First-principles data

According to PET-MAD-S 1.6 (machine-learned potential), Li₂In₃Sn₂Pb (Pmmm, No. 47) (remark: without LO-TO splitting) has a top optical phonon of 226 cm⁻¹.

At the DFT-LDA level, an isolated sheet of MoSTe (remark: without LO-TO splitting) shows a top optical phonon of 420 cm⁻¹.

At the DFT (PBEsol) level, K₂ClBr (R-3m, No. 166) (+2.25% equibiaxial strain in (0001), other strain components zero) (remark: without LO-TO splitting) shows a top optical phonon of 140 cm⁻¹.

At the DFT (PBEsol) level, delafossite LuAgO₂ (+0.5% axial strain in the [11-20] direction) (remark: without LO-TO splitting) shows a top optical phonon of 619 cm⁻¹.

At the SevenNet-l3i5+D3(BJ) (machine-learned potential) level, InAlO₃ (R3m, No. 160) (+1.6% axial strain in the [0001] direction) (remark: without LO-TO splitting) shows a top optical phonon of 624 cm⁻¹.

At the SevenNet-l3i5+D3(BJ) (machine-learned potential) level, HfSSe (P3m1) (+2.25% shear strain between [1-100] and [0001]) (remark: without LO-TO splitting) shows a top optical phonon of 318 cm⁻¹.

According to DFT-LDA, a sheet of AlSb (remark: without LO-TO splitting) has a top optical phonon of 324 cm⁻¹.

According to rVV10, MgS (F-43m, No. 216) (remark: without LO-TO splitting) has a top optical phonon of 327 cm⁻¹. In the lab, MgS (Fm-3m) shows a highest zone-centre phonon of 240 cm⁻¹ (infrared spectroscopy).

At the SevenNet-0 (machine-learned potential) level, NaLaZr2O6 (Imm2) (remark: without LO-TO splitting) shows a top optical phonon of 748 cm⁻¹.

At the GFN1-xTB (tight binding) level, GeC11 (P-6m2) (remark: without LO-TO splitting) shows a top optical phonon of 2217 cm⁻¹.

According to DFT (PBEsol), L12 Fe₃Ga (Pm-3m, No. 221) (remark: without LO-TO splitting) has a top optical phonon of 302 cm⁻¹.

According to DFT (PBEsol), Ga₂AlP₃ (P3m1, No. 156) (-1.2% (0001) biaxial strain) (remark: without LO-TO splitting) has a top optical phonon of 469 cm⁻¹.

According to MACE-MPA-0 (machine-learned potential), Sr₂HfZrO₆ (I4/m, No. 87) (remark: without LO-TO splitting) has a top optical phonon of 775 cm⁻¹.

According to DFT (r2SCAN), NiZnSn2 (P-3m1) (remark: without LO-TO splitting) has a top optical phonon of 227 cm⁻¹.

According to PET-OMat-S (machine-learned potential), LaBi₂ (Cmce, No. 64) (remark: without LO-TO splitting) has a top optical phonon of 124 cm⁻¹.

At the GFN1-xTB (tight binding) level, a sheet of WSe2 (+2% biaxial strain in its plane) (remark: without LO-TO splitting) shows a top optical phonon of 302 cm⁻¹.

According to DFT (PBEsol), GeSi₃O₈ (C2, No. 5) (at 16 GPa) (remark: without LO-TO splitting) has a top optical phonon of 1107 cm⁻¹.

At the DFT (PBEsol) level, InGaSb₂ (P3m1, No. 156) (remark: without LO-TO splitting) shows a top optical phonon of 207 cm⁻¹.

At the DFT (PBE) level, CdMgZn₂Se₄ (P-42m, No. 111) (+0.8% (110) biaxial strain) (remark: without LO-TO splitting) shows a top optical phonon of 280 cm⁻¹.

According to PET-MAD-S 1.6 (machine-learned potential), hexagonal close-packed Ta (remark: without LO-TO splitting) has a top optical phonon of 174 cm⁻¹.

At the PET-OMat-S (machine-learned potential) level, Ti₂TaMoAl₁₂ (P4/mmm, No. 123) (remark: without LO-TO splitting) shows a top optical phonon of 360 cm⁻¹.

At the MACE-MPA-0 (machine-learned potential) level, SiGe (Pm, No. 6) (-3% axial strain in the [001] direction) (remark: without LO-TO splitting) shows a top optical phonon of 416 cm⁻¹. Experimentally, Si0.5Ge0.5 (diamond-type random alloy, Fd-3m) has a highest zone-centre phonon of 490 cm⁻¹ (film, 300 K, Raman scattering).

According to DFT (PBEsol), L12 MgAg3 (Pm-3m) (+1.5% biaxial strain in the (001) plane) (remark: without LO-TO splitting) has a top optical phonon of 226 cm⁻¹.

At the PET-OMAD-S (machine-learned potential) level, MgAg₆Cl₈ (Fm-3m, No. 225) (remark: without LO-TO splitting) shows a top optical phonon of 268 cm⁻¹.

At the GFN1-xTB (tight binding) level, In4SbAs2P (P-42m) (remark: without LO-TO splitting) shows a top optical phonon of 318 cm⁻¹.

At the RPBE level, B2 RuSi (remark: without LO-TO splitting) shows a top optical phonon of 216 cm⁻¹.

According to DFT (PBEsol), cubic SrTiO₃ (Pm-3m, No. 221) (-3% axial strain in the [001] direction) (remark: without LO-TO splitting) has a top optical phonon of 603 cm⁻¹. In the lab, unstrained SrTiO3 (cubic perovskite, Pm-3m) shows a highest zone-centre phonon of 546.1 cm⁻¹ (single crystal, 300 K, FTIR reflectivity).

According to DFT (PBEsol), an isolated sheet of B₂PN (remark: without LO-TO splitting) has a top optical phonon of 1245 cm⁻¹.

At the EAM (force field) level, WMoCo₆ (P4/mmm, No. 123) (remark: without LO-TO splitting) shows a top optical phonon of 299 cm⁻¹.

According to PET-OMAD-S (machine-learned potential), KLiTe2 (P63/mmc) (at 1 GPa) (remark: without LO-TO splitting) has a top optical phonon of 206 cm⁻¹.

At the MACE-MPA-0 (machine-learned potential) level, CaMgAsI (Pmm2, No. 25) (remark: without LO-TO splitting) shows a top optical phonon of 359 cm⁻¹.

According to DFT (PBEsol), Sn₃SiO₈ (R-3, No. 148) (remark: without LO-TO splitting) has a top optical phonon of 708 cm⁻¹.